Within HSE, CuHgSI (space group Pna21) is found to have a calculated direct gap Eg^dir of 1.79 eV and a calculated band-gap energy (incl. SOC) of 1.73 eV.
Within HSE, Mg2Sn2AsP3 (space group C2) is found to have a calculated direct gap Eg^dir of 1.87 eV.
Within r²SCAN, TaBO4 (space group I41/amd) is found to have a calculated direct gap Eg^dir of 4.07 eV.
Within HSE, AgGaTeS (space group Cc) is found to have a calculated direct gap Eg^dir of 1.58 eV, a calculated band-gap energy (incl. SOC) of 1.50 eV, a mass density of 5.39 g/cc and a decomposition energy (negative if stable) of 30 meV atom⁻¹.
the calcium copper oxide CaCu2O4 (space group I41/a) was studied in HSE, where its calculated direct gap Eg^dir equals 2.34 eV.
the indium telluride In7Te10 (space group R32) was studied in HSE, where its calculated direct gap Eg^dir equals 1.73 eV.
Within HSE, the lithium niobium nitride LiNbN2 (space group Pnma) is found to have a calculated direct gap Eg^dir of 2.54 eV, a mass density of 4.53 g/cc and a decomposition energy (negative if stable) of -30 meV atom⁻¹.
Within HSE, Na3BS3 (sodium orthothioborate) (space group C2/c) is found to have a calculated direct gap Eg^dir of 3.75 eV.
the indium vanadium oxide In3VO6 (space group R-3) was studied in HSE, where its calculated direct gap Eg^dir equals 1.74 eV and its calculated band-gap energy (incl. SOC) equals 1.73 eV.
Within HSE, Rb3NaRu2O8 (space group P-3m1) is found to have a calculated direct gap Eg^dir of 2.63 eV.
NaAsTe2 (space group C2) was studied in HSE, where its calculated direct gap Eg^dir equals 1.28 eV.
CuAlTeS (space group Cc) was studied in r2SCANh, where its calculated direct gap Eg^dir equals 2.50 eV, its calculated band-gap energy (incl. SOC) equals 2.47 eV, its mass density equals 4.62 g/cc and its decomposition energy (negative if stable) equals 45 meV atom⁻¹.
Within HSE, magnesium scandium selenide spinel is found to have a calculated direct gap Eg^dir of 2.03 eV. Experimentally, it has an optical gap of 2.3 eV (a weak edge, below a stronger one near 2.8 eV, at 295 K, from a Tauc plot of absorption, on a powder).
LiNb7O12 (space group P21/c) was studied in r2SCANh, where its calculated direct gap Eg^dir equals 0.81 eV, its calculated band-gap energy (incl. SOC) equals 0.81 eV, its mass density equals 5.60 g/cc and its decomposition energy (negative if stable) equals 65 meV atom⁻¹.
Within HSE, the scandium vanadium oxide Sc2V3O8 (space group Cmc21) is found to have a calculated direct gap Eg^dir of 1.61 eV.
Within HSE, In3AsS2 (space group Pmn21) is found to have a calculated direct gap Eg^dir of 1.46 eV.
zinc-blende copper(I) chloride was studied in HSE, where its calculated direct gap Eg^dir equals 2.35 eV, its mass density equals 4.06 g/cc and its decomposition energy (negative if stable) equals -87 meV atom⁻¹. When CuCl (F-43m) is measured, the band gap is 3.4 eV (0 K) and the density is 4.15 g/cm³.
zinc-blende InSb (space group F-43m) was studied in HSE, where its calculated direct gap Eg^dir equals 0.37 eV. Experimentally, InSb (F-43m) has a band gap of 0.18 eV (zincblende, 298 K).
BiGaTeO6 (space group P-31c) was studied in HSE, where its calculated direct gap Eg^dir equals 3.94 eV and its calculated band-gap energy (incl. SOC) equals 3.07 eV. As measured, BiGaTeO6 (P312) has a band gap of 3.49 eV (298 K, UV-vis diffuse reflectance).
Within r2SCANh, Ba2ZnWO6 (space group Fm-3m) is found to have a calculated direct gap Eg^dir of 4.40 eV, a calculated band-gap energy (incl. SOC) of 4.23 eV, a mass density of 7.72 g/cc and a decomposition energy (negative if stable) of -18 meV atom⁻¹.
Within r2SCAN0, Al9Si2O16(BO3) (space group Cm) is found to have a calculated direct gap Eg^dir of 8.19 eV, a mass density of 3.17 g/cc and a decomposition energy (negative if stable) of 16 meV atom⁻¹.
the silver zirconium telluride Ag2ZrTe3 (space group C2/m) was studied in HSE, where its calculated direct gap Eg^dir equals 1.15 eV.
Within HSE, monoclinic lanthanum oxyorthosilicate is found to have a calculated direct gap Eg^dir of 6.30 eV and a calculated band-gap energy (incl. SOC) of 6.22 eV. In the lab, La2SiO5 (P21/c) shows an optical gap of 4.94 eV (undoped, indirect-allowed Tauc plot, diffuse reflectance).
LiZnSb (space group P63mc) was studied in HSE06+D3, where its calculated direct gap Eg^dir equals 1.00 eV, its calculated band-gap energy (incl. SOC) equals 0.67 eV, its mass density equals 5.64 g/cc and its decomposition energy (negative if stable) equals -68 meV atom⁻¹. In experiments on it, the density is 5.222 g/cm³ (GaGeLi type).
Within HSE, La3SbN2 (space group Pmmn) is found to have a calculated direct gap Eg^dir of 0.22 eV.
Within HSE, the cadmium zinc oxide CdZn3O4 (space group P-43m) is found to have a calculated direct gap Eg^dir of 1.92 eV. When CdZn3O4 (alloy, P63mc) is measured, the band gap is 2.46 eV (film, near-band-edge luminescence).
Within HSE, Sr2PrSbO6 (space group P21/c) (remark: 4f levels left out) is found to have a calculated direct gap Eg^dir of 5.72 eV and a calculated band-gap energy (incl. SOC) of 5.52 eV.
Within r²SCAN, the yttrium aluminum nitride YAl3N4 (space group Cm) is found to have a calculated direct gap Eg^dir of 3.59 eV.
Within HSE, the cadmium chromium oxide Cd3CrO6 (space group P-1) is found to have a calculated direct gap Eg^dir of 2.87 eV.
the magnesium zinc telluride MgZn3Te4 (space group I-42m) was studied in HSE, where its calculated direct gap Eg^dir equals 2.35 eV, its mass density equals 5.03 g/cc and its decomposition energy (negative if stable) equals 11 meV atom⁻¹. Experimentally, MgZn3Te4 (alloy, F-43m) has a band gap of 2.4 eV (UV-vis-NIR transmittance).
Within HSE, the magnesium gallium nitride MgGa2N2 (space group R-3m) is found to have a calculated direct gap Eg^dir of 2.76 eV.
Within HSE, DySb3S6 (space group P21/m) (remark: 4f levels left out) is found to have a calculated direct gap Eg^dir of 1.55 eV and a calculated band-gap energy (incl. SOC) of 1.46 eV.